Calculated properties

## rhombohedral elemental antimony, under an applied pressure of 6 GPa
PBE results
average volume per atom: 28 A^3/atom
experimental value: Sb (R-3m) at ambient pressure: volume = 30.20 Å³/atom (diffraction)

## Li2Ag4O3 in P-3m1, under an applied pressure of 6 GPa
SevenNet-0 (machine-learned potential) results
average volume per atom: 13 A^3/atom